Simulation summary

Calculations on the (110) face of NaLiCl2 (#123) (10.7-Å-thick slab) with HSE yield a theoretical bandgap energy of 6.59 eV.

With r²SCAN, we obtain for the (101) face of SrCo2P2 (#139) (7.1-Å-thick slab) a WF of 4.22 eV.

Calculations on a (001) surface slab of Al2Cu (~13 Å thick ({111} of the parent cubic lattice)) with r²SCAN yield a density of states within about 0.2 eV of the Fermi energy of 0.339 states/eV per atom.

With GGA-PBE, we obtain for chalcopyrite-type zinc germanium phosphide an average volume per atom of 20.8 Å^3/atom. In the lab, it shows a volume of 20.05 Å³/atom (diffraction).

Calculations on the (110) face of PtNi2 (#139) (5.6-Å-thick slab) with GGA-PBEsol yield a density of states within about 0.2 eV of the Fermi energy of 1.720 states/eV per atom, a spin polarization P close to the Fermi level of -56.38 % and a maximum spin magnetic moment on a single atom of 0.778 Bohr magnetons.

Calculations on In substituting for Si (site 2 of 4) in GeSi2C2Sn (#156) (1-in-12 replacement) with GGA-PBE yield a density of states within about 0.4 eV of the Fermi energy of 0.160 states/eV per atom.

With PET-OMat-S (machine-learned potential), we obtain for the (001) face of fcc silver (12.4-Å-thick slab) a surface formation energy of 0.78 J/m2. Experiment gives Ag (Fm-3m) a mean surface energy of 1.14 J/m² (crystal-vapor).

With GGA-PBEsol, we obtain for a (001) surface slab of VNi2 (ca. 8 Å thick) a cell length a of 2.497 angstrom, a b-axis lattice constant of 3.518 angstrom, a mean nearest-neighbour distance of 2.458 angstrom and a height difference Δz between the highest and lowest atoms of 6.154 angstrom.